Calculated properties

According to PBEsol, NaInRe2O8 [I-4, no. 82] has a V/N of 15.6 Å³ per atom.
According to AM05, Al2InGaO6 [R3] (remark: doubtful: it includes the strain energy of another functional's geometry) has a formation enthalpy of -2.27 eV per atom.
As measured, BaZr0.5Sn0.5O3 (alloy, Pm-3m) has a band gap of 4.2 eV (UV-vis diffuse reflectance at room temperature). According to PBEsol, Ba2ZrSnO6 [P4/mmm, no. 123] has a theoretical minimum direct energy gap of 2.616 eV.
At the PBE+D3(BJ) level, W3TiS2Se6 [Pm, no. 6] shows a DOS within ~0.4 eV of EF of 0.296 states/eV per atom.